Experimentally, PbCuAsS3 (Pmn21) has a band gap of 1.31 eV (orthorhombic).
Task: estimate the MS2 result for seligmannite (PbCuAsS3).
Answer: calculated lowest direct bandgap 0.94 eV

In the lab, Fe3Pt (Pm-3m) shows a saturation moment per atom of 2.15 μB.
Q: What does HSEsol give for L12 Fe3Pt?
A: The magnetization M is 2.45 μB/atom.

Measurements on Ba2NiWO6 (Fm-3m) find a band gap of 3.2 eV (powder, UV-visible diffuse reflectance).
Task: estimate the r2SCAN+U result for double perovskite Ba2NiWO6.
Answer: calculated lowest direct bandgap 3.70 eV

Measurements on SnF4 (I4/mmm) find a formation enthalpy of -1188 kJ/mol (298.15 K).
Task: estimate the r2SCANh result for SnF4 (#139).
Answer: formation energy from the elements -2.65 eV per atom

Task: estimate the mTASK result for CsBi3Se5 (#62) (on the r2SCAN+rVV10 structure).
Answer: calculated bandgap energy 1.90 eV

Q: What does r2SCAN+D4 give for NaYTe4O10 (#133)?
A: The formation energy from the elements is -1.72 eV per atom.

Q: What does B3LYP give for FeGe(OH)6 (#1)?
A: The mean atomic volume is 7.9 Å3/atom.

Q: What does PBE0 give for Rb3Nb2AsSe11 (#9) (on the r2SCAN+rVV10 structure)?
A: The calculated lowest direct bandgap is 2.70 eV.

As measured, AsI3 (R-3) has a volume of 40.19 Å³/atom (diffraction).
Q: What does B3LYP give for AsI3 (R-3) (remark: it relaxed far from the starting structure)?
A: The mean atomic volume is 83.3 Å3/atom.

Q: What does BEEF-vdW give for CrOCl (#59)?
A: The mean atomic volume is 17.2 Å3/atom.

As measured, Tm2ZnS4 (Pnma) has a band gap of 3.6 eV (olivine type).
Task: estimate the HISS result for Tm2ZnS4 (#62) (on the r2SCAN structure) (remark: 4f levels left out).
Answer: calculated bandgap energy 3.83 eV

Task: estimate the GGA-PBEsol result for CoPS3 (#12).
Answer: longitudinal elastic wave velocity 3.83 km s⁻¹, speed of sound (shear) 2.09 km s⁻¹ and Debye characteristic temperature 193 K

In experiments on CrF2 (P21/c), the volume is 12.96 Å³/atom (diffraction).
Task: estimate the B3LYP result for CrF2 (#14).
Answer: mean atomic volume 13.7 Å3/atom

Experiment gives ZrNiSn (F-43m) a volume of 18.91 Å³/atom (diffraction).
Task: estimate the RPBE result for half-Heusler ZrNiSn.
Answer: mean atomic volume 19.8 Å3/atom

In the lab, MgAl2O4 (Fd-3m) shows an electronic permittivity of 3 (square of refractive index).
Q: What does r2SCAN with independent particles and HSE06's gap give for MgAl2O4 spinel (on the r2SCAN structure)?
A: The high-frequency dielectric constant is 2.78.

Task: estimate the revPBE result for NbFeSb (F-43m).
Answer: spin magnetic moment μ_S on the niobium atom 0.00 μ_B and spin magnetic moment μ_S on the iron atom 0.00 μ_B

Q: What does B3LYP give for RbPb2Br5 (#140)?
A: The formation energy from the elements is -1.30 eV per atom.

In the lab, GeS (Pnma) shows a band gap of 1.56 eV (orthorhombic layered alpha-GeS, 300 K, optical absorption).
Q: What does HSE give for orthorhombic GeS (on the r2SCAN+rVV10 structure)?
A: The calculated bandgap energy is 1.70 eV.

Task: estimate the HSEsol result for Fe2P-type Pt2Ge.
Answer: formation energy from the elements -0.53 eV per atom

Q: What does BEEF-vdW give for skutterudite CeFe4P12?
A: The formation energy from the elements is -0.59 eV per atom.

In experiments on Ba2GaSe4 (P21/c), a = 13.239, b = 6.431, c = 20.643 Å (single crystal, single-crystal X-ray diffraction, on the paper's own axes).
Task: estimate the DFT-LDA result for Ba2GaSe4 (#14).
Answer: lattice constant a 12.976 Å, lattice parameter b 6.326 Å, unit-cell parameter c 20.104 Å and angle between the a and c axes 104.37 degrees

Task: estimate the HSE result for perovskite KCoF3.
Answer: calculated lowest direct bandgap 5.13 eV

Q: What does r2SCAN0 give for MnGeP2 chalcopyrite?
A: The calculated lowest direct bandgap is 3.21 eV.

In the lab, VIr (Cmmm) shows a volume of 13.67 Å³/atom (diffraction).
Task: estimate the r2SCAN+rVV10 result for α-VIr (#65).
Answer: mean atomic volume 13.5 Å3/atom